cubic ReO3 (Pm-3m): calculated and measured properties

### Band gap
| source | value | notes |
|---|---|---|
| PBE+SOC | 0.00 eV | calculated |
| DFT-r2SCAN | 0.00 eV | calculated |
| DFT-HSE06 | 0.00 eV | calculated |
| AM05 | 0.00 eV | calculated |
| DFT-PBE | 0.00 eV | calculated |
| DFT (LDA) | 0.00 eV | calculated |
| GAM | 0.00 eV | calculated |
| WC | 0.00 eV | calculated |
| SOGGA | 0.00 eV | calculated |
| r²SCAN+SOC | 0.00 eV | calculated |
| BLYP+U | 0.00 eV | calculated |
| LAK | 0.00 eV | calculated |
| r²SCAN+rVV10 | 0.00 eV | calculated |
| DFT-PBEsol | 0.00 eV | calculated |
| experiment | 0 eV | metallic, no gap |

### Bulk modulus
| source | value | notes |
|---|---|---|
| DFT-PBEsol | 258.7 GPa | calculated |
| r²SCAN+SOC | 265 GPa | calculated |
| DFT-PBE | 242.9 GPa | calculated |
| DFT-r2SCAN | 266 GPa | calculated |
| SG4 | 258.1 GPa | calculated |
| PET-OMAD-S (machine-learned potential) | 246.6 GPa | calculated |
| PET-MAD-S 1.6 (machine-learned potential) | 254.6 GPa | calculated |
| optB88-vdW | 246.6 GPa | calculated |
| experiment | 211 GPa | from measured elastic constants |
| experiment | 200 GPa | isothermal, linear PV fit |